Simulation summary

Formula; Space group; Case; measured; Theory; Result
Ti2Pt6B; Fm-3m, cubic; -; -; TM; computed E_gap 0.00 eV
Mo2CoGe; F-43m, cubic; -; -; DFT-LDA; enthalpy of formation 0.09 eV atom⁻¹
In3Bi3Te5Se; Cm, monoclinic; -; -; HSE06 hybrid DFT; V/N 34.3 Å3/atom
C6H4BCl3N2Se; C2/m, monoclinic; 6 GPa; C6H4BCl3N2Se (C2/m) at ambient pressure: volume 14.43 Å³/atom (296 K, diffraction); rVV10; V/N 11.5 Å3/atom